DFT results

PBE+D3(BJ) predicts that Zn replacing In (Zn_In) (site 2 of 4) in In₄Ga₄SSe₇ in P3m1 (8.33% Zn doping) has a calculated widest gap near the Fermi level of 0.389 eV and a calculated gap between filled and empty levels of 0.000 eV. PBEsol predicts that V₂CO in R3̄m has a volume of 9.0 Å³/atom. PBEsol gives MgCd₃S₂Se₂ in Cm a formation energy of -0.76 eV/atom. PBE gives Mo replacing In (Mo_In) in InGaO₃ in R32 (1 in every 8 substituted) a net spin moment of the cell of 2.925 μB and a largest spin moment on one atom of 2.260 μB. MACE-MPA-0 (machine-learned potential) predicts that the (001) surface plane of GeSi₂ in C2/m (13.5 Å thick hydrogen-passivated film) has a surface energy relative to the bulk and H2 molecules of 0.224 J/m². HSE06@PBE gives Si substituting for Al in alpha-Al2O3 in R-3c (1 in 16) a calculated widest gap near the Fermi level of 5.084 eV, a calculated gap between filled and empty levels of 1.526 eV, a net spin moment of the cell of 1 μB and a largest spin moment on one atom of 0.358 μB. Measurements on undoped Al2O3 (α, R-3c) find a band gap of 8.8 eV (300 K). PET-OMat-S (machine-learned potential) predicts that In₄P₂AsSb in Cm has an elastic Debye temperature of 239.2 K. PBE gives the (001) surface plane of HfP in Fm3̄m (13.1-Å-thick slab) a mean distance to the nearest neighbour of 2.564 Å, a distance between the film's outermost nuclei of 10.85 Å and a shortest distance between two atoms of 2.477 Å. PW91 predicts that ordered Mg₀.₅Zn₀.₅Te in R3m (remark: doubtful: it includes the strain energy of another functional's geometry) has a formation energy of -0.66 eV/atom. PBE predicts that Pb replacing Pt (Pb_Pt) in PtPd₂ in P3̄m1 (25% Pb doping) (remark: doubtful) has a density of states within about 0.4 eV of the Fermi level of 1.157 states/eV per atom. HSE06 gives 2H-WS₂ in P6₃/mmc (biaxially strained by +2.4% in the (0001) plane) a calculated widest gap near the Fermi level of 1.268 eV and a calculated gap between filled and empty levels of 1.268 eV. When unstrained WS2 (2H, P63/mmc) is measured, the band gap is 1.35 eV (bulk). PBEsol gives the (100) surface plane of CoNiCu in I4mm (3.7-Å-thick slab) a net magnetic moment of 0.82 μB/atom. PBEsol gives the (11-20) surface of AgAl in P-6m2 (8.8 Å film) a work function of 4.16 eV. HSE06@PBE predicts that Na₂ZnGeO₄ in C222₁ has a calculated smallest direct gap of 4.561 eV. PBEsol predicts that the (001) surface of scheelite-type LuVO4 in I41/a (8.2 Å film) has an ionization energy of 7.41 eV. MACE-MPA-0 (machine-learned potential) predicts that TiPdSi₂ in Pmn2₁ has a lowest optical phonon at the zone centre (negative if imaginary) of 85.49 cm⁻¹. PET-OMAD-S (machine-learned potential) gives the (101̄0) surface plane of Hf₃CN₂ in P3̄m1 (5.6-Å-thick slab) a surface energy of 3.00 J/m2. LAK predicts that post-perovskite CaIrO₃ has a net magnetic moment of 0.20 μB/atom. Measurements on it find a saturation moment per atom of 0.008 μB (polycrystal, 5 K, SQUID magnetometry). PBEsol gives the (001) surface plane of scheelite-type AgReO₄ (11.3-Å-thick slab) an ionization energy of 7.09 eV. CHGNet 0.3.0 (machine-learned potential) predicts that the (001) surface plane of fcc Cu (3.6-Å-thick slab) has a surface energy of 1.12 J/m2. As measured, Cu (Fm-3m) has a mean surface energy of 1.72 J/m² (polycrystal). PET-OMAD-S+D3(BJ) (machine-learned potential) predicts that gamma-GaSe in R3m has a volume of 22.9 Å³/atom. Measurements on GaSe (P63/mmc) find a volume of 24.13 Å³/atom (diffraction). r2SCAN gives Hf₂MoWO₁₀ in Pm a formation energy of -2.60 eV/atom. PBEsol gives the (101̄0) surface plane of PdNi in R3̄m (3.8-Å-thick slab) a mean distance to the nearest neighbour of 2.453 Å, a distance between the film's outermost nuclei of 2.789 Å and a shortest distance between two atoms of 2.335 Å. r2SCAN+D3(BJ) gives vulcanite CuTe in Pmmn a density of states within about 0.2 eV of the Fermi level of 0.326 states/eV per atom and a mean Fermi velocity of 7.633 10⁵ m/s. PBE gives Zn replacing Ni (Zn_Ni) (site 1 of 2) in InSbNi₂O₆ in R3 (12.5% Zn doping) (remark: not the ground state) a net spin moment of the cell of 14 μB and a largest spin moment on one atom of 1.579 μB. PBEsol gives neutral interstitial O (Oᵢ) in Na₂CuF₄ in P2₁/c (cell size N_atoms = 28) (remark: doubtful) a net spin moment of the cell of 4.082 μB. MACE-MPA-0 (machine-learned potential) predicts that a neutral Ru vacancy in YRu3B2 in P6/mmm (36-atom cell, from the pure elements) has a formation energy of 2.19 eV. WC gives the (110) surface plane of B1 InSe (10.5-Å-thick slab) (remark: doubtful: it includes the strain energy of another functional's geometry) a surface energy of 0.36 J/m2. PBEsol+D3(BJ) gives In₂AlGa₃N₆ in Cm a formation energy of -0.73 eV/atom. PBE predicts that I replacing Se (I_Se) (site 2 of 6) in ordered Mg₀.₅Zn₀.₅Se in P3m1 (1 in every 18 substituted) has a lattice constant a of 4.187 Å, a lattice constant c of 20.58 Å, a mean distance from the doped site to its 4 nearest neighbours of 2.964 Å and a change in volume per atom of 3.179 %. LDA gives the (010) surface of RuRhCoAl3 in Amm2 (4.1 Å film) a work function of 5.03 eV. r2SCAN+SOC gives neutral antisite Al on the Sb sublattice (Al_Sb) (site 1 of 2) in AuAlSb₄O₁₂ in P2/m (cell size N_atoms = 36) a density of states within about 0.4 eV of the Fermi level of 0.128 states/eV per atom.